First-principles data

| compound | space group | case | method | result | expt. |
|---|---|---|---|---|---|
| Y5SnTe5 | C2/m | compare: mixture | LDA | V0 (LDA) 29.67 Å^3/atom; LDA formation energy -1.379 eV/atom | - |
| K2NiF4-type Sr2MoO4 | - | compare: elements | LDA | V0 (LDA) 13.37 Å^3/atom; LDA formation energy -2.873 eV/atom; highest LDA on-site magnetic moment 0.00 μ_B | - |
| Y4Si3 | #220 | compare: mixture | LDA | V0 (LDA) 22.72 Å^3/atom; LDA formation energy -0.797 eV/atom | - |
| Ti5Ge4 | Pnma | compare: mixture | LDA | V0 (LDA) 15.17 Å^3/atom; LDA formation energy -0.783 eV/atom | - |
| hcp Fe | P63/mmc | compare: elements | LDA | V0 (LDA) 9.54 Å^3/atom; LDA formation energy 0.000 eV/atom; highest LDA on-site magnetic moment 0.00 μ_B | Fe (Im-3m): volume = 11.78 Å³/atom (298 K, diffraction) |
| Ta4AlC3 | P63/mmc | compare: mixture | LDA | V0 (LDA) 12.37 Å^3/atom; LDA formation energy -0.661 eV/atom | volume = 12.64 Å³/atom (293 K, diffraction) |
| HfNb5C4 | #12 | compare: mixture | LDA | V0 (LDA) 12.85 Å^3/atom; LDA formation energy -0.623 eV/atom | - |
| Ta4BTe8 | #55 | compare: elements | LDA | V0 (LDA) 24.82 Å^3/atom; LDA formation energy -0.425 eV/atom | volume = 25.30 Å³/atom (diffraction) |